Task: estimate the DFT-PBEsol result for Zr at the Ti position (ZrTi) in Si4TiW in F222 (1 in 6).
Answer: substitution energy E_sub 0.43 eV

Task: estimate the DFT-PBEsol result for As2GaIn2Sb in Imm2.
Answer: average volume per atom 28.3 Å³ per atom

Q: What does GFN1-xTB (tight binding) give for zinc-blende GaN in F-43m?
A: The average volume per atom is 12.9 Å³ per atom.
Measurements on GaN (P63mc) find a volume of 11.52 Å³/atom (diffraction).

Q: What does MACE-MPA-0 (machine-learned potential) give for PdCu3As2 in P-4m2?
A: The formation enthalpy is -0.07 eV per atom.

Q: What does DFT-PBE give for a (10-10)-oriented ordered Hf0.5Ti0.5C surface in R-3m (5.5 Å film)?
A: The vacuum work function is 3.94 eV.

Task: estimate the HSE06@PBE result for a (110)-oriented KNaSe surface in F-43m (5.2 Å film).
Answer: conduction band minimum below the vacuum level 1.55 eV

Q: What does DFT (LDA) give for ordered Cs2Sb1.5As1.5 in Cm (remark: doubtful: the gap is so narrow that the bands may be inverted)?
A: The m_e* is 0.65 m₀.

Task: estimate the BLYP result for a (001)-oriented B20 MnSi surface in P213 (6.7 Å film) (remark: doubtful: it includes the strain energy of another functional's geometry).
Answer: surface formation energy 1.42 J/m^2

Q: What does r2SCAN+rVV10 give for the (0001) surface plane of heazlewoodite (Ni3S2) (11.7 Å film)?
A: The DOS near E_F (about ±0.2 eV) is 0.716 states/eV per atom.

Q: What does optB88-vdW give for Se4SnTa in P2/m?
A: The formation enthalpy is -0.54 eV per atom.

Task: estimate the DFT (LDA) result for an atomically thin sheet of GeSb2Te4 in R3m (1 layer) (remark: doubtful).
Answer: conduction band minimum below the vacuum level 4.45 eV

Q: What does LAK give for a neutral Al-on-P antisite (AlP) in ordered AlP0.5As0.5 in R3m (under +1% of biaxial strain in the (0001) plane ({111} on the underlying cubic axes), 64-atom cell, from the pure elements) (remark: doubtful: it includes the strain energy of another functional's geometry)?
A: The E_form is 4.66 eV.

Task: estimate the DFT-PBE result for Ti2Nb2C3N in I4/mmm (remark: doubtful: it includes the strain energy of another functional's geometry).
Answer: formation enthalpy -0.93 eV per atom

Task: estimate the PBE+U result for the (100) surface plane of O2Ti(B) (11.6 Å film).
Answer: calculated direct gap E_g,dir 2.325 eV
Measurements on bulk TiO2 (anatase, I41/amd) find a smallest direct gap of 3.98 eV (experiment quoted from earlier work).

Task: estimate the DFT (LDA) result for a (11-20)-oriented AlGaNP surface in P3m1 (8.9 Å film).
Answer: ionization potential (IP) 5.34 eV

Q: What does DFT-PBEsol give for a neutral O vacancy (site 3 of 5) in HfWO5 in Pm (28-atom cell, from the pure elements)?
A: The E_form is 4.58 eV.

Q: What does PET-OMat-S (machine-learned potential) give for a neutral Mg-on-Li antisite (MgLi) in H3LiMg in R3c (70-atom cell, from the pure elements)?
A: The E_form is 0.82 eV.

Task: estimate the DFT (LDA) result for an atomically thin sheet of ordered WS1.5Se0.5 in Pm (1 layer).
Answer: ionization potential (IP) 5.80 eV

Q: What does DFT (LDA) give for a (001)-oriented Al2Ga surface in C2/c (6.9 Å film)?
A: The calculated band gap is 0.00 eV.

Q: What does TPSS give for a (111)-oriented antifluorite K2S surface (8.5 Å film)?
A: The conduction band minimum below the vacuum level is 0.91 eV.

Task: estimate the PBEsol+D3(BJ) result for Mg at the Ga position (MgGa) in corundum-type Ga2O3 (1 in 16) (remark: doubtful: it includes the strain energy of another functional's geometry).
Answer: substitution energy E_sub 0.49 eV

Task: estimate the DFT-PBEsol result for MnO4V in Cmcm (remark: doubtful: it includes the strain energy of another functional's geometry).
Answer: formation enthalpy -2.05 eV per atom

Task: estimate the DFT-PBE result for Pb at the Sn position (PbSn) in NiAs-type AuSn (1 in 16) (remark: doubtful).
Answer: DOS near E_F (about ±0.4 eV) 0.328 states/eV per atom

Q: What does PBE0@PBE give for an atomically thin sheet of ordered In0.5Ga0.5S0.5Se0.5 in R3m (1 layer)?
A: The ionization potential (IP) is 6.75 eV.